{"formula": "Ga3SbAs2", "sg": "#5", "xc": "r2SCAN+rVV10", "net moment [μB/atom]": 0.00}
{"formula": "HfInAg3O5", "sg": "#36", "xc": "r2SCAN", "energy of formation [eV/atom]": -1.62}
{"formula": "Pt3MoP5", "sg": "#62", "xc": "r2SCAN+rVV10", "energy of formation [eV/atom]": -0.40}
{"formula": "Cu2VO5", "sg": "C2/c", "xc": "r2SCAN", "remark": "the magnetic order is undecided", "net moment [μB/atom]": 0.25}
{"formula": "Sc2BiF3", "sg": "#99", "xc": "r2SCAN+rVV10", "energy of formation [eV/atom]": -3.05}
{"formula": "CoMn2Ge", "sg": "#44", "xc": "r2SCAN", "net moment [μB/atom]": 0.00, "experiment": "CoMn2Ge (F-43m): saturation moment per atom 0.7475 μB (polycrystal, 5 K, SQUID)"}
{"formula": "TaMg4N4", "sg": "#2", "xc": "r2SCAN", "density [g/cm³]": 5.26, "energy above competing phases [meV/atom]": 63, "cohesive energy [eV/atom]": 4.85, "states at Fermi level [per eV per atom]": 0.09}
{"formula": "Ti2ON2", "sg": "#15", "xc": "r2SCAN", "net moment [μB/atom]": 0.00}
{"formula": "Mn2AsTe", "sg": "P-6m2", "xc": "r2SCAN", "bulk modulus [GPa]": 64}
{"formula": "(NO2)2Zr4(NO3)(PO4)2(OH)F10", "sg": "P1", "xc": "HSEsol", "theoretical least direct gap [eV]": 4.23, "theoretical band gap with spin-orbit coupling [eV]": 4.23, "density [g/cm³]": 2.30, "energy above competing phases [meV/atom]": 68}
{"formula": "RhFe2", "sg": "#65", "xc": "r2SCAN+DMFT at 600 K with a fixed double counting, paramagnetic", "paramagnet's gap by DMFT [eV]": 0.0, "largest instantaneous local moment along one axis by DMFT [μB]": 2.80, "paramagnet's largest lasting local moment along one axis by DMFT [μB]": 2.57}
{"formula": "Pd2CoZr", "sg": "#7", "xc": "r2SCAN", "remark": "the magnetic order is undecided", "net moment [μB/atom]": 0.23}
{"formula": "Au2RuO3", "sg": "C2/m", "xc": "r2SCAN", "largest atomic moment [μB]": 0.69, "magnetisation [T]": 0.00, "size of the spin polarisation at Fermi level [%]": 0.00, "lead of parallel spins over the best other order [meV per magnetic atom]": -11}
{"formula": "CrSI", "sg": "#59", "xc": "HSE06", "theoretical least direct gap [eV]": 1.52}
{"formula": "Cu2Pd3Te4", "sg": "P-3m1", "xc": "r2SCAN+rVV10", "density [g/cm³]": 8.71, "energy above competing phases [meV/atom]": 32, "cohesive energy [eV/atom]": 3.76, "states at Fermi level [per eV per atom]": 0.44}
{"formula": "HfCrBaO6", "sg": "#7", "xc": "r2SCAN", "net moment [μB/atom]": 0.00}